DFT results

Formula & Space group & Case & Functional & Computed bandgap energy [eV] & measured \\
\hline
LaSbOSe2 & P2/c & start: r²SCAN & GW (G0W0@r2SCAN) & 1.24 & LaSbOSe2 (P4/nmm): band gap 1.0 eV (powder, diffuse reflectance) \\